According to GW (G₀W₀@PBE), ZnCdS2 in P-4m2 (uniaxially strained by -1.5% along [100]) has a computed bandgap of 2.16 eV. At the GGA-PBE level, SiSn in P63/mmc shows a D_calc of 5.313 g/cm^3, a mean distance to the closest neighbouring atom of 2.851 Å, an a-axis lattice constant of 3.861 Å, a unit-cell parameter c of 7.108 Å and a shortest Sn–X distance (X any atom) of 2.851 Å. At the EAM (force field) level, Co2NiCu2 in P3m1 (-1.5% uniaxial strain along [0001]) shows a ΔE vs. the undeformed cell of 1.968 meV per atom and an applied uniaxial stress (σ > 0 for tension) of -3.677 GPa. At the GGA-PBE level, Pb4CuSe4S4 in R3m (+2.4% biaxial strain in (0001), no Poisson relaxation) shows a near-Fermi-level density of states (DOS, window half-width ≈ 0.4 eV) of 0.596 states/eV per atom, a ΔE vs. the undeformed cell of 6.926 meV per atom and a ⟨σ∥⟩ (tension positive) of 1.678 GPa. At the GGA-PBEsol level, L12 AuNi3 shows a lowest zone-center optical phonon frequency (negative if imaginary) of 142.8 1/cm. At the GGA-PBE level, Ge2InSbTe5 in Cm ((100) biaxial strain, ε = +3%) shows a ΔE vs. the undeformed cell of 9.411 meV per atom and a ⟨σ∥⟩ (tension positive) of 1.431 GPa. At the PET-MAD-S 1.6 (machine-learned potential) level, Mo3TiN4 in P-6m2 shows a V/N of 9.9 Å³ per atom. At the SevenNet-l3i5 (machine-learned potential) level, BaCr2As2 in I4/mmm (remark: doubtful: it relaxed to a cell whose proportions differ from the given one's by over 8%) shows an E_form of -0.52 eV per atom. According to PET-MAD-S 1.6 (machine-learned potential), double perovskite Cs2AgAsCl6 in Fm-3m (+1.2% uniaxial strain along [001]) has a V/N of 28.6 Å³ per atom. At the GGA-PBEsol level, ZnMg5O6 in P31m (at a pressure of 15 GPa) shows a V/N of 10.1 Å³ per atom. According to DFT-LDA, α-Al2O3 in R-3c (-3.6% biaxial strain in the (0001) plane) has a V/N of 8.0 Å³ per atom. In the lab, unstrained Al2O3 (R-3c) shows a volume of 8.48 Å³/atom (diffraction). At the GFN1-xTB (tight binding) level, Ga6NP2As3 in P3m1 shows a V/N of 21.6 Å³ per atom. According to GGA-PBE, Fe4YB4 in P42/n has an E_form of -0.49 eV per atom. According to GGA-PBE, PbSnSiO6 in P2 has an effective mass of electrons of 0.52 m_e. According to HSE, cubic GaP has a computed minimum direct band gap of 2.548 eV. In experiments on it, the smallest direct gap is 2.78 eV (E0 end point of the alloy series). According to DFT-LDA, Ge2Y2O5 in P-3m1 (remark: doubtful: it includes the strain energy of another functional's geometry) has an E_form of -2.36 eV per atom.